Simulation summary

Compound	Space group	Case	measured	Method	Computed bandgap energy [eV]
CaB2Te4	No. 66	-	-	r2SCAN meta-GGA	0.3
Li2Ag2SeTe	P-6m2	-	-	AM05	0.0
AuIn2	C2/c	-	AuIn2 (Fm-3m): band gap 0 eV (a metal, no gap)	BLYP	0.0
In5P3Sb2	I-4m2	-	-	WC	0.0
AgScGa	No. 194	-	-	DFT (PBEsol)	0.0
hexagonal LiO	-	+1.6% isotropic strain within the (0001) plane	unstrained LiO (P63/mmc): optical gap 3.0 eV (powder, 295 K, UV/Vis diffuse reflectance)	DFT (PBEsol)	2.2
Cs2TlVSe4	No. 121	at 2 GPa	-	PBEsol+U	1.7
TiZr2	No. 139	-	-	HSE06 hybrid DFT	0.0